Calculated properties

[DFT-PBEsol] barium ruthenium zinc oxide (Ba₃Ru₂ZnO₉) (No. 164): electronic DOS in a window of about ±0.4 eV centered on the Fermi energy = 0.602 states/eV per atom
[DFT-PBEsol] intermetallic Mg₂Au₄AgAl (No. 166), neutral antisite Mg on the Al sublattice, 32-atom supercell: electronic DOS in a window of about ±0.4 eV centered on the Fermi energy = 0.256 states/eV per atom
[DFT-PBEsol] zirconium titanium nickel silicide (ZrTiNi₄Si₁₂) (No. 12): ΔHf = -0.36 eV atom⁻¹
[PBEsol+SOC] monoclinic wolframite-type WCuO₄ (No. 13) (remark: not the ground state): electronic DOS in a window of about ±0.4 eV centered on the Fermi energy = 0.264 states/eV per atom, largest atomic spin magnetic moment = 0.588 μ_B, maximum magnitude of the site-projected orbital moment = 0.048 μ_B; vs expt.: WCuO4 (triclinic cuproscheelite, P-1): ordered moment 0.67 μB (for Cu)
[PET-OMat-S (machine-learned potential)] intermetallic Nb₃V₂Tl (No. 65): mean atomic volume = 17.5 Å^3/atom
[DFT (r2SCAN)] scandium rhodium platinum boride (ScRh₂PtB) (No. 10): electronic DOS in a window of about ±0.4 eV centered on the Fermi energy = 0.142 states/eV per atom
[hybrid DFT (HSE06)] (010)-oriented Sr₄SbBr₅ surface (No. 12), 4.6 Å thick: calculated minimum direct energy gap = 2.198 eV
[mBEEF] VTa2Si2 (P4/mbm): calculated Eg = 0.00 eV
[r2SCAN+SOC] HfTi2Si2 (P4/mbm), (101) surface, 9.0 Å film: calculated Eg = 0.00 eV
[DFT (r2SCAN)] (110)-oriented Al₂AsBi surface (No. 122), 4.3 Å thick: E_vac − E_VBM = 5.32 eV
[MACE-MPA-0 (machine-learned potential)] intermetallic Mg₂ScNi₉ (No. 166), Ca on the Mg site, site fraction 1/6: ΔE_sub = 0.24 eV
[DFT-PBEsol] cesium silver phosphide (Cs₃Ag₃P₂) (No. 166): directionally averaged hole effective mass (harmonic mean) = 1.005 m_0, shear modulus (VRH average) = 8.46 GPa, E_Hill = 22.68 GPa, C11 = 35.78 GPa, C12 = 12.18 GPa, C13 = 19.06 GPa
[DFT (r2SCAN)] 4H-ZnS (P63mc), Sc substituting for Zn (site 2 of 2), 1 in 16 (remark: doubtful: the moment doesn't fit the electron count, so bands are partly filled on this k-mesh): cell spin magnetic moment = 0.889 μ_B, largest atomic spin magnetic moment = 0.488 μ_B
[HSE12s] hafnium niobium molybdenum carbide (HfNb₂MoC₄) (No. 12), (010) surface, 4.7 Å thick: electronic DOS in a window of about ±0.2 eV centered on the Fermi energy = 0.398 states/eV per atom
[BEEF-vdW] intermetallic RhCo₆Ni₂Al₃ (No. 69), neutral antisite Al on the Co sublattice (next to 4 Al, 4 Co and 4 Ni), 36-atom supercell: electronic DOS in a window of about ±0.4 eV centered on the Fermi energy = 1.066 states/eV per atom, spin polarisation near the Fermi level = -58.41 %, cell spin magnetic moment = 27.02 μ_B, largest atomic spin magnetic moment = 1.542 μ_B
[hybrid DFT (HSE06)] Bi₄Ni₄TiZrMg₂ (No. 82): crystallographic density Dx = 9.025 g/cm³, average distance from each atom to its closest neighbor = 2.616 Å, a-axis length = 6.136 Å, unit-cell edge length c = 12.30 Å, mean nearest-neighbour (NN) distance of zirconium for a coordination number of 4 = 2.640 Å, mean nearest-neighbour (NN) distance of titanium for a coordination number of 4 = 2.557 Å